Computed values

| formula | symmetry | case | measured | functional | remark | result |
|---|---|---|---|---|---|---|
| antifluorite Mg2Pb | - | (001) plane strained biaxially by -0.75% | - | PBEsol | without LO-TO splitting | highest zone-center phonon frequency 224 cm-1 |
| Fe3Pd2 | #139 | - | - | PBE | - | net magnetic moment 1.84 μB/atom |
| Ge2SSe | Pm | +2% biaxial strain in the (001) plane | - | rVV10 | - | volume 24.3 Å³/atom |
| NbFeSb | F-43m | +4.5% uniaxial strain along [001] | - | PBEsol | - | density 8.575 g/cm³; mean distance to the nearest neighbour 2.574 Å; shortest distance from Sb to its first shell of neighbours 2.574 Å; longest distance from Sb to its first shell of neighbours 2.574 Å; mean transverse strain -0.985 % |
| TiSnS4 | - | ultrathin sheet, biaxial in-plane strain ε = +2% | - | PBE | - | energy relative to the unstrained cell 6.603 meV/atom; mean in-plane stress, positive in tension 1.488 N/m |
| tetragonal SrCuO2 | - | - | - | MACE-MPA-0 (machine-learned potential) | - | volume 13.6 Å³/atom |
| MgSn5O6 | #99 | - | - | PBE+D3(BJ) | - | volume 17.3 Å³/atom |
| WMo3S4Se4 | #6 | (001) plane strained biaxially by -2% | - | rev-vdW-DF2 | - | longest distance from S to its first shell of neighbours 2.410 Å; strain normal to the (001) plane 0.957 % |
| AsSbSeTe2 | - | sheet, on the lattice of ScSbSeTe2 | - | PBE | without LO-TO splitting | highest zone-center phonon frequency 185 cm-1 |
| Ca2TiSnO6 | #25 | - | - | PBEsol | - | lattice constant a 3.919 Å; lattice constant b 7.800 Å; lattice constant c 4.102 Å; density 4.538 g/cm³; mean distance to the nearest neighbour 2.012 Å |
| PbSi3C2Ge2 | #156 | - | - | r2SCAN+rVV10 | - | density of states within about 0.2 eV of the Fermi level 0.167 states/eV per atom |
| ordered ZnS0.5Se0.5 | #115 | (110) plane strained biaxially by +1.5% | - | GLLB-SC | - | calculated smallest direct gap 2.467 eV |
| Hf3Co3Ge2Si | #174 | - | - | PBEsol | - | density 11.32 g/cm³; mean distance to the nearest neighbour 2.488 Å; lattice constant a 6.261 Å; lattice constant c 3.827 Å; mean distance from the Hf site to its 15 nearest neighbours 2.930 Å |
| BaSrZr2O6 | #123 | - | - | PET-OMat-S+D3(BJ) (machine-learned potential) | - | elastic constant C44 77.43 GPa |
| FeAu2Ni | #123 | - | - | EAM (force field) | not the ground state | lowest optical phonon at the zone centre (negative if imaginary) 86.73 cm⁻¹ |
| Pb2HfZrO6 | #123 | - | - | PBE | - | calculated band gap 2.42 eV |
| trigonal Te | P3121 | +3.6% biaxial strain in the (0001) plane | - | r2SCAN+D3(BJ) | - | energy relative to the unstrained cell 5.011 meV/atom; mean in-plane stress, positive in tension 0.692 GPa |
| Ag3Bi | #25 | - | - | rSCAN | doubtful: it includes the strain energy of another functional's geometry | formation energy 0.13 eV/atom |
| Al2NP | #156 | pressurized to 15 GPa | - | PBE | - | volume 13.7 Å³/atom |
| L12 Fe3Ga | #221 | (001) plane strained biaxially by +1.5% | unstrained Fe3Ga (Pm-3m): volume = 12.45 Å³/atom (diffraction) | r2SCAN | - | volume 12.1 Å³/atom |
| CsLiTa2O6 | #225 | - | - | optB88-vdW | - | mean electron effective mass 0.40 m_e |
| Al4NPSb2 | R3m | - | - | PBEsol | - | volume 21.7 Å³/atom |
| Ca2Zn3O5 | #71 | pressurized to 4 GPa | - | PBEsol | - | calculated band gap 0.67 eV |
| WC-type NbN | #187 | - | volume = 10.44 Å³/atom (diffraction) | PBE | - | volume 11.0 Å³/atom |